## plattnerite (PbO2), biaxial ε_∥ = -0.5%, (110) plane
SCAN+rVV10 results
cell volume per atom: 13.9 Å³ per atom
lab value: unstrained PbO2 (P42/mnm): volume 13.88 Å³/atom (diffraction)

## Ag2 O2 Sr1 in P-3m1, #164
MACE-MPA-0 (machine-learned potential) results
bulk modulus: 82 GPa